Crystal, Symmetry, System, Method, Remark, Result, measured
orthorhombic Ba2SrO3, #71, -, WC, -, atomic volume 20 Å^3/atom, -
orthorhombic WPt2, #71, -0.75% uniaxial strain parallel to [100], EAM (force field), -, atomic volume 16 Å^3/atom, -
monoclinic ordered HfPtZn0.5Hg0.5, #12, "(001) biaxial strain, ε∥ = +1.6%, ε⊥ = 0", DFT-r2SCAN, -, mean nearest-neighbour (NN) spacing 2.745 angstrom; shortest Zn nearest-neighbour distance 2.731 angstrom; longest center-to-vertex distance in the Zn coordination polyhedron 3.276 angstrom, -
rhombohedral RbLi2BiCl6, #148, -, DD-r²SCANH, -, theoretical bandgap energy 6.5 eV, -
CdCN2, R-3m, +1.5% uniaxial strain along [1-100], DFT-PBEsol, -, a-axis length 3.570 angstrom; lattice constant c 14.49 angstrom; density 4.796 g/cm³; mean nearest-neighbour (NN) spacing 1.517 angstrom; shortest N nearest-neighbour distance 1.236 angstrom; longest center-to-vertex distance in the N coordination polyhedron 1.236 angstrom, "unstrained CdCN2 (R-3m): a = 3.532, c = 14.555 Å (diffraction)"
orthorhombic La4BiSbO4, #65, -, HISS, -, bulk elastic modulus 68 GPa, -
tetragonal BeZnGe2N4, #82, -, DFT-PBEsol, -, orientationally averaged effective hole mass (harmonic average) 0.496 m0; arithmetic mean of the Voigt and Reuss shear moduli 117.5 GPa; Young's modulus (Voigt–Reuss–Hill average) 292.3 GPa; C11 282.2 GPa; C12 136.3 GPa, -
monoclinic BiSbTe3, #8, -, r²SCAN+rVV10, -, conduction-band effective mass 0.11 m0, -
tetragonal Mg4O3S, #121, at a pressure of 12 GPa, HSE06+BSE, -, real part of the complex refractive index at 589 nm with excitonic effects 2.028, -
trigonal Sn5Ge4Si3, #156, -, DFT-HSE06, -, theoretical bandgap energy 0.0 eV, -
rhombohedral ZrNb3C3, #160, at a pressure of 4.5 GPa, HSE03, -, atomic volume 13 Å^3/atom, -
orthorhombic ordered Ba0.5Ca0.5BiO2I, #38, ε_biax = +3% in the (001) plane, DFT-r2SCAN, -, static k value 17, -
tetragonal Au2ZnGeTe4, #121, -, DFT-PBEsol, -, C33 66.62 GPa; C44 24.57 GPa; ν (Hill average) 0.365; longitudinal wave speed cL in a polycrystal 3.211 km/s; S-wave velocity of the polycrystalline material 1.481 km/s; Debye temperature ΘD from the average sound velocity 160.8 K, -
orthorhombic HfS2, #60, -, PET-OMAD-S (machine-learned potential), -, atomic volume 21 Å^3/atom, -
Sc4InGeC2, P-6m2, -, HSE12s, -, "near-Fermi-level density of states (DOS, window half-width ≈ 0.2 eV) 0.208 states/eV per atom", -
Zr3ScFe2Pd2, I4mm, -, DFT-r2SCAN, -, magnetization M 0.2 μ_B/atom, -
tetragonal Fe2C, #140, -, DFT-r2SCAN, -, a-axis length 4.837 angstrom; lattice constant c 4.567 angstrom; density 7.688 g/cm³; mean nearest-neighbour (NN) spacing 2.116 angstrom, Fe2C (phase not stated): density 7.185 g/cm³ (X-ray)
monoclinic Pt3TeS5, #8, -, DFT (LDA), -, "near-Fermi-level density of states (DOS, window half-width ≈ 0.4 eV) 0.230 states/eV per atom", -
α-SnS, #62, +1% uniaxial strain parallel to [001], DFT-PBEsol, doubtful: it relaxed to a cell whose proportions differ from the given one's by over 8%, energy difference ΔE with respect to the unstrained lattice 0.178 meV/atom; applied uniaxial stress (σ > 0 for tension) 0.241 GPa, -
tetragonal CaLi2InS4, #121, -, vdW-DF-cx, doubtful: it relaxed to a cell whose proportions differ from the given one's by over 8%, softest optical mode frequency at q = 0 (negative if unstable) 53.04 1/cm, -
tetragonal La3Sn, #139, -, AM05, -, formation enthalpy -0.5 eV/atom, -
beta-Bi2O3, -, -, DFT-HSE06, -, theoretical smallest direct gap 2.680 eV, "band gap 2.58 eV (β, tetragonal)"
tetragonal TaWRu4Rh2, #123, -, DFT (LDA), -, atomic volume 14 Å^3/atom, -
W2Ti4C5Si, P3m1, on the lattice of W2Mo4C5Si, r²SCAN+SOC, -, "near-Fermi-level density of states (DOS, window half-width ≈ 0.4 eV) 0.476 states/eV per atom", -